Calculated properties

At the WC level, wurtzite GaP (biaxially strained by +1.5% in the (0001) plane, cell otherwise fixed) shows a theoretical direct gap Eg,dir of 1.033 eV. In experiments on GaP (wurtzite, P63mc), the band gap is 2.13 eV (nanostructure, 4 K). At the DFT-r2SCAN level, Zn2SeTe [P3m1] (-2.4% uniaxial strain along [0001]) shows a volume per atom of 25.3 Å^3/atom. According to DFT-PBEsol, dhcp Pd [P63/mmc] has a density of 12.13 g/cc, an average nearest-neighbor distance of 2.732 Å, a unit-cell edge length a of 2.732 Å, a cell parameter along the c axis of 9.012 Å and an average Pd-site bond length (12 nearest neighbors) of 2.741 Å. In the lab, Pd (Fm-3m) shows a density of 12.02 g/cm³ (wrought metal). According to GW (G0W0 from PBE), BiScO2Te [I4mm, #107] ((110) plane strained biaxially by -1%) has a theoretical direct gap Eg,dir of 2.410 eV. According to DFT-PBE, NbTiZrN3 [I4mm, #107] has an E_f of -1.47 eV atom⁻¹. According to DFT-r2SCAN, cubic Cs3Sb [Fm-3m, #225] (-3% [110] uniaxial strain, lateral dimensions fixed) (remark: doubtful) has a hole effective mass mh* harmonically averaged over directions of 0.764 m₀. At the DFT-r2SCAN level, LiSbS2 [Pmmm, #47] (at p = 4 GPa) shows a theoretical VBM–CBM gap of 0.00 eV. At the DFT-PBEsol level, SnCaNa2O4 [C2/m, #12] ((010) plane strained biaxially by +0.8%) shows a first-shell O bond distance (max.) of 2.673 Å and an out-of-plane strain ε⊥ for the (010) orientation of -0.310 %. According to DFT-PBE, NbTaGe2 [P4/mmm] has a density of 9.575 g/cc, an average nearest-neighbor distance of 2.627 Å, a unit-cell edge length a of 3.716 Å, a cell parameter along the c axis of 5.264 Å and an average Ge-site bond length (6 nearest neighbors) of 2.629 Å. At the PET-OMat-S (machine-learned potential) level, Ti3N2O3 [Cmc21, #36] ((001) plane strained biaxially by +0.8%) shows a ΔE vs. the undeformed cell of 1.694 meV per atom and a mean biaxial stress (tension positive) of 2.844 GPa. At the PBE+D3(BJ) level, BiSb3Se4Te2 [Pm] (+0.8% biaxial strain in the (001) plane) shows a ΔE vs. the undeformed cell of 0.767 meV per atom and a mean biaxial stress (tension positive) of 0.634 GPa. At the PBE+D3 level, MgSiO3 [Imm2, #44] (initial space group Cm) shows a volume per atom of 8.8 Å^3/atom. Measurements on MgSiO3 (Pbca) find a volume of 10.41 Å³/atom (diffraction). According to PET-OMAD-S (machine-learned potential), rock-salt ScS [Fm-3m] has a B0 of 105 GPa. At the DFT-PBE level, Pb2GeS3 [P-3m1] shows a volume per atom of 24.6 Å^3/atom. At the PBE+D3(BJ) level, GaIn3Se4 [Cm, #8] (+3.6% uniaxial deformation along [010]) shows a ΔE vs. the undeformed cell of 6.102 meV per atom and a uniaxial tensile stress (negative in compression) of 1.874 GPa. According to DFT-PBEsol, Ti3W3C5 [Cm] (+2.4% biaxial strain in the (001) plane) has a volume per atom of 11.2 Å^3/atom.